* Sc8Zr2LiZn [I4/mmm, #139]: DFT-r2SCAN (remark: without LO-TO splitting) top zone-centre optical mode 375 cm⁻¹
* Hf2TiPt9 [P-3m1, #164], -0.75% biaxial strain in the (0001) plane: PET-OMAD-S (machine-learned potential) (remark: without LO-TO splitting) top zone-centre optical mode 206 cm⁻¹
* ordered PbSe0.5S0.25Te0.25 [Cm, #8]: PET-MAD-S 1.6 (machine-learned potential) (remark: without LO-TO splitting) top zone-centre optical mode 169 cm⁻¹
* β-As2Te3, -1.6% biaxial strain in the (0001) plane: rVV10 (remark: without LO-TO splitting) top zone-centre optical mode 191 cm⁻¹ [expt.: unstrained As2Te3 (R-3m): highest zone-centre phonon 198.3 cm⁻¹ (powder, 295 K, Raman scattering)]
* Zn5STe4 [R3m], +1.12% shear strain between [11-20] and [0001]: DFT-HSE06 (remark: without LO-TO splitting) top zone-centre optical mode 305 cm⁻¹
* SrCaI4 [P2/m]: r2SCAN+D3(BJ) (remark: without LO-TO splitting) top zone-centre optical mode 192 cm⁻¹
* Ag2ZnSnS4 [I-42m, #121], +1.5% biaxial strain in the (001) plane: BEEF-vdW (remark: without LO-TO splitting) top zone-centre optical mode 306 cm⁻¹
* CoGe2 [Cmce, #64], -1.5% biaxial strain in the (001) plane: DFT-r2SCAN (remark: without LO-TO splitting) top zone-centre optical mode 308 cm⁻¹
* ZnLaSn [I4/mmm, #139]: DFT-PBEsol (remark: without LO-TO splitting) top zone-centre optical mode 156 cm⁻¹
* Ti4AlO2S [P-6m2, #187]: DFT-HSE06 (remark: without LO-TO splitting) top zone-centre optical mode 483 cm⁻¹
* KNaSe [P4/nmm, #129]: r2SCAN+D4 (remark: without LO-TO splitting) top zone-centre optical mode 213 cm⁻¹
* YPb2SbO6 [C2/m, #12], +3% shear strain between [001] and [010]: MACE-MPA-0 (machine-learned potential) (remark: without LO-TO splitting) top zone-centre optical mode 680 cm⁻¹
* ordered Sr0.5Ca0.5TiN2 [P4mm, #99]: DFT-PBEsol (remark: without LO-TO splitting) top zone-centre optical mode 823 cm⁻¹
* CdAl4As4Se [R3m, #160]: DFT-PBEsol (remark: without LO-TO splitting) top zone-centre optical mode 382 cm⁻¹
* NiAs-type PdTe, -2.25% uniaxial strain along [0001]: AM05 (remark: without LO-TO splitting) top zone-centre optical mode 210 cm⁻¹
* ordered Mg0.25Hg0.75S [P3m1, #156], +6.75% shear strain between [1-100] and [0001]: vdW-DF-cx (remark: without LO-TO splitting) top zone-centre optical mode 346 cm⁻¹
* Mn6SSe2Te3 [Pm], on the lattice of Mg6SSe2Te3: DFT-PBEsol (remark: without LO-TO splitting) top zone-centre optical mode 248 cm⁻¹
* Hf4NiAl [I422, #97]: PET-OMat-S (machine-learned potential) (remark: without LO-TO splitting) top zone-centre optical mode 324 cm⁻¹
* Sb2S2Se [R-3m, #166], -2.25% biaxial strain in the (0001) plane: HSE06+D3 (remark: without LO-TO splitting) top zone-centre optical mode 311 cm⁻¹
* Mg4Hg3S6Se [R3m], at 1 GPa: DFT-PBEsol (remark: without LO-TO splitting) top zone-centre optical mode 388 cm⁻¹
* Sr2LaSi6 [P6/mmm]: PET-OMat-S (machine-learned potential) (remark: without LO-TO splitting) top zone-centre optical mode 387 cm⁻¹
* CdPb3S3Se [R3m], on the lattice of MgPb3S3Se: PET-MAD-S 1.6 (machine-learned potential) (remark: without LO-TO splitting) top zone-centre optical mode 255 cm⁻¹
* Sn2CN4 [Aea2, #41]: DFT-r2SCAN (remark: without LO-TO splitting) top zone-centre optical mode 2182 cm⁻¹
* TlLaSTe [R3m]: DFT-r2SCAN (remark: without LO-TO splitting) top zone-centre optical mode 190 cm⁻¹